Calculated properties

Ti3Ni (Pm-3n) by PBEsol => cell parameter a 4.872 Å, crystal density 5.808 g/cm³, avg. NN distance rNN 2.508 Å
YPd5Al4 (P4/mmm), -0.75% uniaxial strain along [100] by PBEsol => V/N 15.2 Å³/atom
C2H6Hg (P21/c) by r2SCAN+D3(BJ) => effective mass of electrons 0.84 mₑ
wolframite-type gallium tantalate, -1% biaxial strain parallel to (010) by PBEsol => total energy per atom referenced to zero strain 2.389 meV atom⁻¹, mean in-plane stress σ∥ (positive = tensile) -3.624 GPa
C3H20N4S10 (Fmm2), under 0.5 GPa by PBE0 => computed Eg^dir 3.225 eV
SrPdTe (I41md) by r²SCAN (remark: doubtful: the gap is so narrow that the bands may be inverted) => effective mass of electrons 0.81 mₑ
Sr3NbN3 (Cmcm) by PET-OMat-S (machine-learned potential) => incompressibility 68 GPa
LaNiO3 (R-3c), +3% biaxial strain parallel to (0001), zero out-of-plane strain by r²SCAN => DOS within ~0.2 eV of EF 0.342 states/eV per atom, total energy per atom referenced to zero strain 25.29 meV atom⁻¹, mean in-plane stress σ∥ (positive = tensile) 11.38 GPa
Sc2ZnCoGa4 (Amm2) by MACE-MPA-0 (machine-learned potential) => lowest zone-center optical phonon frequency (negative if imaginary) 92.15 cm-1
ζ′-Au5Sn, +3% biaxial strain parallel to (0001) by r²SCAN => V/N 18.8 Å³/atom; vs lab value: unstrained Au5Sn (R32): volume 17.88 Å³/atom (diffraction)
Co5Al4Ge (P4/mmm), spins ferromagnetic by PBEsol => E_form -0.53 eV atom⁻¹
Pt3Ni5Ge3Si5 (Cm), under 9 GPa by HISS => DOS within ~0.4 eV of EF 0.211 states/eV per atom
WC-type TaC (P-6m2) by PBEsol => elastic-constant Debye temperature TD 477.0 K; vs lab value: TaC (rock salt, Fm-3m): Debye temperature 590 K (powder, calorimetric, specific heat)
Au2TeS (Cmc21) by vdW-DF-cx => computed band gap Eg 0.00 eV
TiTeSe2 (Pm), ε_[100] = +3.6%, uniaxial by HSE12s => computed band gap Eg 0.00 eV
Fe5NiPt6 (Immm) by SevenNet-l3i5 (machine-learned potential) (remark: not the ground state) => incompressibility 215 GPa